Simulation summary

We ran r2SCAN's bands fitted to HSE06's (with spin-orbit coupling) on Hf2IrCuSn2 [I-42d] (temperature: 600, bands: hse06, carriers: electrons, doping: 19) and found that its HSE06+SOC band gap of the bands used is 0.27 eV.
When tetragonal Ba₂Pd [P4₂/mnm, No. 136] is calculated with r2SCAN, for the best-conducting or the mean polarisation (remark: above a zero of ε1 at 0.28 eV that is too damped to count), the lowest plasmon resonance energy (max-conductivity or avg. polarization) is 5.61 eV.
When orthorhombic Sr₂Ga₂O₅ [Pbca, No. 61] is calculated with HSE06 hybrid DFT, the calculated energy gap is 4.82 eV.
When SrSn2S3 [Imm2] is calculated with r2SCAN+rVV10, the mass density is 4.53 g/cm3, the energy relative to the most stable decomposition products is 71 meV per atom and the crystal binding energy relative to isolated atoms is 4.13 eV per atom.
When rhombohedral Mg₃Sc₄O₈ [R3̄m, No. 166] (wavelength: 633, thickness: 10) is calculated with r2SCAN meta-GGA, the CIELAB red–green component is 29, the b* (yellowness/blueness) is 6, the C* is 30, the integrated solar absorptance A_sol of an optically flat surface is 66 %, the light transmittance τv of a layer of thickness 10 nm under daylight illumination is 94 % and the width of the photon-energy interval showing hyperbolic behaviour is 0.44 eV.
We ran r2SCAN+rVV10 on trigonal TlSbAsO₆ [P312, No. 149] and found that its ΔEf is -1.30 eV per atom.
We ran r2SCAN meta-GGA on m-Co₄Al₁₃(112̄) surface [C2/m, No. 12] (without spin polarization) and found that its surface energy is 1.52 J m-2.
When monoclinic Ca₂YFe₃O₉ [P2₁/c, No. 14] is calculated with r2SCAN+U, the largest atomic magnetic moment is 3.78 Bohr magnetons, the saturation magnetization is 0.00 T and the energy advantage of parallel spin alignment over the best alternative arrangement is -30 meV per magnetic atom.
When rhombohedral Li₅SrMgBi₂Sb [R3m, No. 160] is calculated with r2SCAN+rVV10, the maximum directional lattice thermal conductivity at room temperature from the Boltzmann transport equation with r2SCAN is 2.03 W/m-K.
We ran r2SCAN, for the best-conducting or the mean polarisation on Y2Pt3Al5 [Cmc21] (remark: above a zero of ε1 at 2.48 eV that is too damped to count) and found that its lowest plasmon resonance energy (max-conductivity or avg. polarization) is 16.16 eV.
We ran AMSET without the carriers' screening of phonons (r2SCAN's bands fitted to HSE06's, with spin-orbit coupling) on monoclinic Se₈S [P2/c, No. 13] (temperature: 600, bands: hse06, carriers: holes, doping: 19) and found that its AMSET-calculated hole mobility μh at 600 K is 51 cm² V⁻¹ s⁻¹, its μh (AMSET, 600 K, second-best axis) is 44 cm² V⁻¹ s⁻¹, its POP share of the total hole scattering rate at 600 K (pure crystal) is 67 %, its Fröhlich scattering rate for holes in the pristine material at 600 K is 26.3 per ps, its hole drift mobility μ computed using AMSET at a carrier density of 10¹⁹ cm⁻³ and 600 K is 27 cm² V⁻¹ s⁻¹ and its AMSET electrical conductivity at 600 K for a hole concentration of 10¹⁹ cm⁻³ is 44 S/cm.
When orthorhombic PtSi₂ [Cmce, No. 64] is calculated with r2SCAN, from the Fermi surface, the ⟨ωp⟩ is 4.52 eV.
When orthorhombic ordered Cd₀.₅Zn₀.₅Sb₂ [P2₁2₁2₁, No. 19] (temperature: 300) is calculated with Boltzmann equation in PET-MAD, on a structure that the potential relaxed and DFT didn't, the mean lattice thermal conductivity κL at room temperature (BTE, machine learning potential) is 2.88 W/m-K, the BTE-calculated κ_latt in the direction of easiest heat flow at room temperature (ML interatomic potential) is 3.11 W/m-K, the Boltzmann-transport lattice thermal conductivity κl along the poorest-conducting direction at room temperature from a machine-learned force field is 2.43 W/m-K, the ratio of largest to smallest principal lattice thermal conductivity at room temperature from the phonon Boltzmann equation with a machine-learnt potential is 1.28, the isotropic average of κl at room temperature in the absence of isotopic disorder (MLFF-based Boltzmann transport calculation) is 2.89 W/m-K and the average fractional linewidth Γ/ω at room temperature from the phonon BTE with an ML potential is 1.39 %.
We ran HSE06 hybrid DFT on monoclinic CuBS₂ [Cc, No. 9] and found that its calculated Eg^dir is 2.05 eV. Experiment gives CuBS2 (I-42d) an optical gap of 3.61 eV (at an unstated temperature, by diffuse reflectance, on a powder).
When V4CrRu [Cmmm] is calculated with r2SCAN meta-GGA, the mass density is 7.68 g/cm3, the energy relative to the most stable decomposition products is 18 meV per atom, the crystal binding energy relative to isolated atoms is 4.98 eV per atom and the electronic DOS g(EF) is 0.44 per eV per atom.
When tetragonal RbTlIn₂Se₄ [P4/nbm, No. 125] is calculated with r2SCAN+rVV10, the mass density is 6.03 g/cm3, the energy relative to the most stable decomposition products is 4 meV per atom and the crystal binding energy relative to isolated atoms is 3.30 eV per atom.